DFT results

## perovskite holmium chromite
HSE06 hybrid DFT results
remark: 4f levels left out
calculated E_gap: 4.44 eV
lab value: optical gap = 3.29 eV (from a Tauc plot for direct transitions, at an unstated temperature, by diffuse reflectance, on a powder)

## RbUO3Br (P2_1/m)
r²SCAN+rVV10 results
calculated E_gap: 2.12 eV